compound & symmetry & system & method & V/N [Å³ per atom] & experiment \\
\hline
2H-NbS2 & P63/mmc & +3% uniaxial strain along [11-20] & HSE06+D3(BJ) & 18 & - \\
NaAgCl₆ & R3̄ & - & DFT-r2SCAN & 25 & - \\
RbScO₂ & P6₃/mmc & 1.5 GPa & DFT-r2SCAN & 14 & RbScO2 (P63/mmc) at ambient pressure: volume = 14.63 Å³/atom (diffraction) \\
HfMoSn & I4/mmm & - & PET-MAD-S 1.6 (machine-learned potential) & 20 & - \\
Al2TaC3 & P-3m1 & - & DFT (LDA) & 10 & - \\
zinc-blende CdO & - & 9 GPa & WC & 15 & CdO (Fm-3m) at ambient pressure: volume = 12.94 Å³/atom (diffraction) \\
NiTe & R-3m & - & rVV10 & 21 & NiTe (P63/mmc): volume = 18.15 Å³/atom (diffraction) \\
LiYSe₂ & I4₁/amd & - & DFT-PBEsol & 22 & - \\
TaOsFeZn & Imm2 & - & DFT-PBEsol & 14 & - \\
HgZn₈ & I4/mmm & - & r2SCAN+SOC & 15 & - \\
Rb₂CdO₂ & I4/mmm & - & PET-OMat-S (machine-learned potential) & 26 & - \\
KNaPH & P3m1 & - & DFT-PBEsol & 22 & - \\
Na₃In₃SeS₅ & P31m & 1.5 GPa & DFT-r2SCAN & 21 & - \\
InBN₂ & P4̄m2 & - & DFT-r2SCAN & 10 & - \\
AlBN₂ & R3m & 1.5 GPa & DFT-PBEsol & 8 & - \\
HfTiCN & R3m & - & SevenNet-0 (machine-learned potential) & 11 & - \\
VF2Cl2 & P2/c & at 6 GPa & rVV10 & 16 & - \\
Sn₅Si₃ & Cm & - & DFT-r2SCAN & 29 & - \\
RhPtCu₂Te₈ & C2/m & - & PET-OMat-S (machine-learned potential) & 26 & - \\
K₂ThBr₆ & P3̄1m & uniaxially strained by +1% along [112̄0] & r2SCAN+D3(BJ) & 40 & - \\
BaCaO₄ & C2/m & - & DFT-PBEsol & 15 & - \\
diamond (C) & - & (110)-plane biaxial strain: +1.5% & PET-OMat-S+D3(BJ) (machine-learned potential) & 6 & unstrained C (Fd-3m): volume = 5.67 Å³/atom (293 K, diffraction) \\
CuPdNi₂ & P2/m & - & MACE-MPA-0 (machine-learned potential) & 12 & - \\
Au₂N₂C₂SO & Pm & (001)-plane biaxial strain: +3% & PET-OMat-S+D3(BJ) (machine-learned potential) & 18 & - \\